Calculated properties

Au3CuBi4 in P2/m was studied in PBEsol, where its ⟨dNN⟩ (Bi site, 6-fold coordination) equals 2.944 Å.
Within SevenNet-0 (machine-learned potential), AlCdInO4 in R3m (remark: without LO-TO splitting) is found to have a maximum zone-center phonon frequency (no LO-TO splitting) of 615 cm-1.
Within PBE, WNbS2Se2 in P-6m2 is found to have a calculated Eg of 0.00 eV.
Within PBE, Ir5CoAl6 in Cmmm (-1% uniaxial strain along [100]) is found to have an a of 4.199 Å, a b lattice parameter of 12.75 Å, a lattice parameter c of 5.995 Å, a theoretical density of 12.23 g/cc, a mean nearest-neighbour distance of 2.563 Å and a minimum first-shell coordination distance d_min of Co of 2.551 Å.
Within PBEsol, VPtTe4 in P2/m (biaxially strained by -2.4% in the (001) plane) is found to have an a of 5.564 Å, a b lattice parameter of 3.736 Å, a lattice parameter c of 7.023 Å, a theoretical density of 8.610 g/cc, a mean nearest-neighbour distance of 2.678 Å and a minimum first-shell coordination distance d_min of V of 2.686 Å.
CaCd2P2 in P-3m1 was studied in PET-OMAD-S (machine-learned potential), where its lowest optical phonon frequency at Γ (imaginary shown as negative) equals 75.11 cm-1.
Within EAM (force field), W3Mo5 in C2 (-2.4% biaxial strain in the (001) plane) is found to have a cell volume per atom of 15.4 Å3/atom.
CsTlCl3 in Fm-3m (-3% biaxial strain in the (001) plane, other dimensions held) was studied in r2SCAN, where its mean nearest-neighbour distance equals 2.858 Å, its minimum first-shell coordination distance d_min of Cs equals 3.831 Å and its longest Cs bond length in the first coordination shell equals 3.890 Å.
Within PBE, L10 TaIr (remark: without LO-TO splitting) is found to have a maximum zone-center phonon frequency (no LO-TO splitting) of 171 cm-1.
NaLuTi2O6 in Amm2 (at 2.5 GPa) was studied in r²SCAN+rVV10, where its calculated lowest direct bandgap equals 3.302 eV.
GaBPSb in P3m1 (biaxially strained by +1.6% in the (10-10) plane) was studied in LDA, where its elastic strain energy equals 6.726 meV per atom and its average in-plane stress (tensile positive) equals 3.546 GPa.
Within LDA, ordered Mg0.5Zn0.5O in P3m1 is found to have an E − E(Cmmm, form 1) of -34.29 meV per atom.
cassiterite (tin(IV) oxide) was studied in WC, where its direction-averaged hole mass mh (harmonic mean) equals 1.419 m₀.
Within r2SCAN, B2PSb in R3m (at 8 GPa) is found to have a cell volume per atom of 14.0 Å3/atom.
Within revTPSS, ZnSbBiSe in P4/nmm (at 3 GPa) is found to have a density of states within about 0.2 eV of the Fermi energy of 0.250 states/eV per atom.
Within PBE, Mg2ZrSnO6 in Fm-3m is found to have a formation enthalpy of -2.00 eV/atom.
zinc monoselenide (biaxially strained by +2% in the (111) plane) was studied in PBE, where its elastic strain energy equals 6.339 meV per atom and its average in-plane stress (tensile positive) equals 2.205 GPa.
Fe4PtNi2 in R-3m (lattice parameters set to Fe4CoNi2 values) was studied in PBE, where its calculated Eg equals 0.00 eV.
Ag9In2Sn in P-3m1 was studied in SCAN (remark: doubtful: it includes the strain energy of another functional's geometry), where its formation enthalpy equals -0.01 eV/atom.
Within PBEsol, zirconium(IV) carbide in P63mc is found to have a direction-averaged hole mass mh (harmonic mean) of 1.018 m₀.
Within AM05, MgAu2P in Cmcm (remark: doubtful: it includes the strain energy of another functional's geometry) is found to have a formation enthalpy of -0.18 eV/atom.
ordered VSnS3.5Se0.5 in Cm (ISPIN = 1) was studied in PBE, where its a equals 12.35 Å, its b lattice parameter equals 7.801 Å, its lattice parameter c equals 6.703 Å, its theoretical density equals 3.896 g/cc and its mean nearest-neighbour distance equals 2.373 Å.
Within r2SCAN, SrGeTeO6 in P312 is found to have an a of 5.082 Å, a lattice parameter c of 5.442 Å, a theoretical density of 5.237 g/cc and a mean nearest-neighbour distance of 1.980 Å. Experimentally, it has a = 5.066, c = 5.404 Å (diffraction).
Within PBEsol, CuGaF4 in Cmmm (at 1 GPa) is found to have an a of 6.723 Å, a b lattice parameter of 7.194 Å, a lattice parameter c of 3.046 Å, a theoretical density of 4.718 g/cc, a mean nearest-neighbour distance of 1.967 Å and a ⟨dNN⟩ (Ga site, 6-fold coordination) of 1.960 Å.
aluminum orthotantalate in C2/m (-2.25% axial strain along [010] at fixed cross-section) was studied in r2SCAN, where its mean nearest-neighbour distance equals 1.849 Å, its minimum first-shell coordination distance d_min of Ta equals 1.808 Å and its longest Ta bond length in the first coordination shell equals 2.278 Å.
Within r²SCAN+D3(BJ), In6AlAs7 in Cm is found to have a calculated lowest direct bandgap of 0.373 eV.
Within PBE+D3, CuSn2ZnO4 in P4mm (at 2 GPa) is found to have a density of states within about 0.2 eV of the Fermi energy of 0.212 states/eV per atom.
Within PBE, RuBC in P-6m2 is found to have a formation enthalpy of 0.52 eV/atom.
TaMo3S6Se2 in Pm was studied in GFN1-xTB (tight binding), where its calculated Eg equals 0.00 eV.
BiFeO3 in R3c (-0.5% biaxial strain in the (0001) plane) was studied in PET-OMat-S (machine-learned potential) (remark: not the ground state), where its cell volume per atom equals 12.8 Å3/atom. As measured, unstrained BiFeO3 (R3c) has a volume of 12.40 Å³/atom (10 K, diffraction).
BaPbZr2O6 in Pmm2 (biaxially strained by -3% in the (001) plane) was studied in HSE06@PBE, where its calculated Eg equals 4.93 eV.
CoNiGeSi in Pmmm (at 12 GPa) was studied in rSCAN, where its cell volume per atom equals 10.8 Å3/atom.